DFT results

gallium aluminum phosphide (GaAl2P3) (space group No. 156), (11-20) surface, t_film = 7.7 Å / revPBE / calculated Eg 1.4 eV
SnGeN2(010) (space group No. 46), t_film = 3.8 Å / HSE06+D3(BJ) / calculated Eg 1.8 eV
CsLaS2 (space group R-3m) / AM05 / calculated Eg 2.4 eV
3R-MoSSe (space group No. 160), 2D sheet, layer number N = 1 / HSEsol / calculated Eg 2.2 eV [observed: MoSSe (P3m1): optical gap = 1.68 eV (film, 1 layer, photoluminescence)]
wurtzite GaSb (space group No. 186) / PBE0+D3(BJ)-ATM / calculated Eg 1.5 eV [observed: GaSb (P63mc): band gap = 0.84 eV (nanostructure, monochromated valence EELS onset)]
strontium cadmium silicide (SrCdSi3) (space group No. 107), (100) surface, t_film = 7.0 Å / revPBE+D3(BJ) / calculated Eg 0.0 eV
lithium aluminum sulfide (LiAlS2) (space group No. 160), (11-20) surface, t_film = 7.6 Å / PBE+D3(BJ) / calculated Eg 2.6 eV
indium gallium sulfide (InGaS2) (space group No. 160), 2D sheet, 2L / HSE06@PBE / calculated Eg 2.3 eV
thallium aluminum selenide (TlAlSe2) (space group No. 140) / rev-vdW-DF2 / calculated Eg 0.5 eV
corundum-type Ga2O3(10-11), t_film = 8.4 Å / PBE / calculated Eg 1.8 eV [observed: bulk Ga2O3 (α, corundum, R-3c): band gap = 5.1 eV]
zinc selenide (ZnSe), slab cut parallel to the (10-10) plane, thickness ≈ 10 Å, O substituted for the outermost Se / HSE06 / calculated Eg 2.2 eV
Hf3CN2 (space group Immm), (010) surface, 4.6 Å film / PBEsol / calculated Eg 0.0 eV
Mg6SiGe2 (space group Immm) / HSEsol / calculated Eg 0.5 eV
hexagonal GeO2(10-11), t_film = 10.5 Å / PBEsol / calculated Eg 0.9 eV [observed: bulk GeO2 (hexagonal, quartz type, P3121): band gap = 6.6 eV]
Hf3SSe5 (space group No. 146) / HSE06@PBE / calculated Eg 1.4 eV
cesium selenide (Cs2Se3) (space group No. 36) / PBE / calculated Eg 0.8 eV